Computed values

With HSEsol, we obtain for the (11-20) surface of SnSi3C4 [R3m] (8.1 Å film) (remark: doubtful: the step to a band edge, which was taken from another method's bands, may not hold here) a calculated band gap of 0.75 eV.

With HSEsol, we obtain for tetragonal LaVO4 [I41/amd] a calculated band gap of 4.49 eV. Experiment gives LaVO4 (monoclinic monazite, P21/c) a band gap of 3.4 eV (powder, 300 K, diffuse reflectance).

With PBE, we obtain for a (110) film of CsCl (about 8 Å thick, with Ag for the outermost Cs) a calculated band gap of 0.69 eV.

With PBE0@PBE, we obtain for a 2D form of 2H-WSSe (3-layer stack) a calculated band gap of 1.57 eV. As measured, WSSe (P3m1) has an optical gap of 1.89 eV (film, 1 layer, 4 K, reflectance contrast and photoluminescence).

Calculations on the 2H delafossite cuprous aluminate (11-20) surface (film 4.3 angstroms in thickness) with PBEsol yield a calculated band gap of 1.33 eV.

With LDA (VWN), we obtain for a 2D form of 3R-molybdenum ditelluride (2-layer stack) a calculated band gap of 0.99 eV. Experiment gives MoTe2 (P63/mmc) an optical gap of 1.1 eV (nanostructure, 1 layer, absorption spectrum).

Calculations on monoclinic AlGaS3 [No. 12] with HSE06@PBE yield a calculated band gap of 2.33 eV.

Calculations on the hexagonal ScInO3 (10-10) surface [No. 194] (film 6.0 angstroms in thickness) with LDA yield a calculated band gap of 1.33 eV.

With HSE06, we obtain for the monoclinic Sc2Sb2SeTe5 (0 1 0) surface [No. 8] (film 4.0 angstroms in thickness) a calculated band gap of 1.60 eV.

Calculations on orthorhombic VTa2CN2 [No. 38] with PBE yield a calculated band gap of 0.00 eV.

With PBE, we obtain for CdSnHg2Te4 [P4/mmm] a calculated band gap of 0.00 eV.

Calculations on a 2D form of triclinic HgSbS3 [No. 2] (1-layer-thick film) with HSE06@PBE yield a calculated band gap of 2.17 eV.